compound	symmetry	case	measured	method	remark	result
Sc4Rh2In5	P2/m	-	-	r2SCAN	-	G 40 GPa; elastic modulus (E) 102 GPa
Ca3Ti2O7	Cmc21	(100) surface	-	r2SCAN	on (100), next to Ca and O	E_ads(dissociated H₂, adjacent fragments, r2SCAN) -0.01 eV
zirconium copper germanide ZrCuGe₂	P4/nmm, no. 129	-	-	r2SCAN	-	B0 126 GPa
Ho₈Cr₇O₂₈(SO₄)	I222, no. 23	-	-	r2SCAN+U	-	B0 138 GPa
silver cadmium indium sulfide AgCdInS₃	Cm, no. 8	(0 1 0)-oriented surface	-	r2SCAN+rVV10	-	electron affinity at the semilocal level 5.00 eV; ionization potential (semilocal DFT) 5.63 eV
BaLaCuSe3	Pnma	-	-	r2SCAN+rVV10	-	mean atomic volume 27.6 Å3/atom
yttrium palladium silicide YPd₂Si₂	I4/mmm, no. 139	(1 0 2)-oriented surface	-	PBEsol	-	work function Φ 4.00 eV
Zn₂GeO₄ (zinc orthogermanate)	Pnma, no. 62	-	-	r2SCAN	-	magnetic moment 0.00 μB/atom
zirconium manganese silicide Zr₃Mn₄Si₄	Immm, no. 71	-	-	r2SCAN	-	mean atomic volume 15.6 Å3/atom
lithium copper oxide LiCuO	I4/mmm, no. 139	-	formation enthalpy = -391.9 kJ/mol, or -1.354 eV/atom (powder, 298 K, oxide melt drop solution calorimetry)	HSE06	-	formation energy from the elements -1.26 eV atom⁻¹
perovskite PbRuO₃	Pnma, no. 62	-	-	r2SCAN	-	crystal density 9.56 g/cm3; E_hull (compound itself excluded from the hull) 103 meV atom⁻¹; E_coh 4.66 eV atom⁻¹; density of states at the Fermi energy 0.27 per eV per atom
6H-CaAlSi	P63/mmc	-	band gap = 0 eV (a metal, no gap)	r2SCAN	-	computed electronic band gap 0.00 eV
LiInGeO₄	Pnma, no. 62	-	-	r2SCAN	-	single-particle level of the hole polaron measured from the VBM 1.92 eV; hole self-trapping energy 0.72 eV
Tl2O	R-3m	(0001) surface	-	HSE06, as a correction to r2SCAN+rVV10	-	IP (HSE06) 4.92 eV; depth of the HSE06 conduction band minimum below the vacuum level 3.85 eV
ZnMnGeO₄(1 0 0) slab	Pnma, no. 62	slab: large	-	the study of adsorption in HSE06+D4 (starting from r2SCAN's structures)	-	ΔE_ads(OH) at the HSE06-D4 level 0.32 eV
lanthanum bismuth oxide LaBiO₄	C2/c, no. 15	(0 2 1)-oriented surface	-	r2SCAN	-	ionization energy 5.75 eV